First-principles data

Pd4GeSi [P-6m2] by GGA-PBEsol → lattice constant a 4.212 Å, lattice constant c 5.558 Å, density 10.24 g/cm³, mean distance to the nearest neighbour 2.535 Å
LiLu4AlTe8 [F-43m] by GGA-PBEsol → density 6.615 g/cm³, mean distance to the nearest neighbour 2.740 Å, lattice constant a 12.08 Å, mean distance from the Te site to its first shell of neighbours 2.821 Å
HfZr2O6 [C2], -3% uniaxial deformation along [001] by GGA-PBE → longest distance from O to its first shell of neighbours 1.962 Å, mean transverse strain 1.309 %
InGa2Al3P6 [P31m] by r2SCAN+D3(BJ) (remark: without LO-TO splitting) → highest zone-center phonon frequency 433 cm⁻¹
hcp Zn by r²SCAN → density of states within about 0.2 eV of the Fermi level 0.239 states/eV per atom, mean Fermi velocity 11.17 10⁵ m/s
L12 Fe3Pt [Pm-3m], (001) plane strained biaxially by +1% by CHGNet 0.3.0 (machine-learned potential) → volume 13.0 Å³ per atom [expt.: unstrained Fe3Pt (Pm-3m): volume = 12.97 Å³/atom (diffraction)]
Ni3Au2Cd3 [Pmmm], (001) plane strained biaxially by +0.8% by GGA-PBE (remark: without LO-TO splitting) → highest zone-center phonon frequency 186 cm⁻¹
Ga2PAs [P-4m2] by GGA-PBE → calculated band gap 0.80 eV [expt.: Ga2PAs (alloy, F-43m): band gap = 2.0 eV (300 K)]
α-cristobalite SiO2 [P41212] by PBE+D3 → calculated smallest direct gap 6.008 eV [expt.: SiO2 (P42/mnm): optical gap = 8.75 eV (single crystal, 290 K, optical absorption threshold)]
In3B3P5As [P3m1], -2% uniaxial deformation along [0001] by MACE-MPA-0 (machine-learned potential) → energy relative to the unstrained cell 3.295 meV/atom, uniaxial stress, positive in tension -2.846 GPa
CaMgAsI [Pmm2], (001) plane strained biaxially by +3% by HSE06@PBE → calculated band gap 1.80 eV
hcp Ru [P63/mmc] by GGA-PBE → lattice constant a 2.719 Å, lattice constant c 4.283 Å, density 12.24 g/cm³, mean distance to the nearest neighbour 2.656 Å, shortest distance from Ru to another atom 2.656 Å [expt.: a = 2.7, c = 4.27 Å, density = 12.3 g/cm³ (hcp, 293 K)]
CdMnTe2 [Cm] by LDA (VWN) → net magnetic moment 0.00 μB per atom
GaSb [I-4m2], -1.5% uniaxial deformation along [110] by LDA → volume 22.0 Å³ per atom
corundum-type In2O3, (0001) plane strained biaxially by +2% by GGA-PBE → volume 13.5 Å³ per atom [expt.: unstrained In2O3 (R-3c): volume = 12.61 Å³/atom (diffraction)]
Ag2ClBr [Imma], (001) plane strained biaxially by +1.2% by GFN1-xTB (tight binding) → volume 23.6 Å³ per atom